Calculated properties

Compound  Symmetry  Case  Method  Result  measured
FeCo2B  Pnma  (101) surface  r2SCAN  surface energy 2.69 J/m2  -
Li2Ni3F8 (lithium nickel fluoride)  No. 212  couplings: orders-hse06, transition: Curie, tesla: 5  HSE06 fit to orders, Monte Carlo  Curie temperature by the fit to orders in HSE06 4 K  -
Ca2LaPt2 intermetallic  No. 148  -  r2SCAN  bulk modulus 54 GPa  -
Ti6ON  No. 163  -  r2SCAN  density 4.84 g/cm³; energy above competing phases 17 meV/atom; cohesive energy 5.77 eV/atom; states at Fermi level 0.48 per eV per atom  -
Cu11Mn13O32 (copper manganese oxide)  No. 12  -  r2SCAN  formation energy -1.57 eV/atom  -
Cr2Ga intermetallic  No. 139  -  r2SCAN  volume 13.6 Å³/atom  -
MgBeTe2  Pna21  -  r2SCAN  magnetic moment 0.00 μB/atom  -
HgAl2O(BO3)2  No. 155  -  r2SCAN  volume 13.1 Å³/atom  -
MnFeB3  Cmcm  (101) surface  r2SCAN  surface energy 1.96 J/m2  -
YTiSi  P4/nmm  -  r2SCAN  volume 20.7 Å³/atom  -
Hf2Ga intermetallic  No. 140  (332) surface plane  r2SCAN  surface energy 2.04 J/m2  -
C15 HfCo2  -  -  r2SCAN  bulk modulus 184 GPa  bulk modulus = 167 GPa
BaAg3Al2 intermetallic  No. 63  -  r2SCAN  shear modulus 27.2 GPa; Young's modulus 71 GPa  -
Mn3Fe5 intermetallic  No. 65  (100) surface plane  r2SCAN  surface energy 2.14 J/m2  -
ScTi4N5  Immm  -  r2SCAN  density 5.19 g/cm³; energy above competing phases 13 meV/atom; cohesive energy 6.65 eV/atom; states at Fermi level 0.37 per eV per atom  -
LiAuS (lithium gold sulfide)  No. 70  (131) surface plane  r2SCAN  surface energy 0.49 J/m2  -
CuO  P42/mmc  -  r2SCAN  magnetic moment 0.00 μB/atom  -
defect chalcopyrite cadmium gallium telluride  No. 82  -  r2SCAN  calculated band gap 1.60 eV  -
InTeSe  P21/c  -  r2SCAN+rVV10  magnetic moment 0.00 μB/atom  -
V3S  I-42m  -  r2SCAN  volume 12.5 Å³/atom  volume = 12.86 Å³/atom (diffraction)
Cs3SbH2  Pnma  -  HSE06  calculated band gap 2.14 eV  -
FeB-type YNi  Pnma  -  PBEsol+DMFT at 600 K with a fixed double counting, paramagnetic  paramagnet's gap by DMFT 0.0 eV; mass enhancement by DMFT 1.10; electronic heat capacity coefficient γ by DMFT, per formula unit 4.2 mJ/(mol K²); largest instantaneous local moment along one axis by DMFT 0.99 μB; paramagnet's largest lasting local moment along one axis by DMFT 0.00 μB  -
half-Heusler LiMgP  F-43m  -  AFQMC on cohesion (against r2SCAN)  correction by AFQMC to the cohesive energy 0.02 eV per atom  -
Sc3CuGa2  P-3m1  -  r2SCAN  bulk modulus 89 GPa  -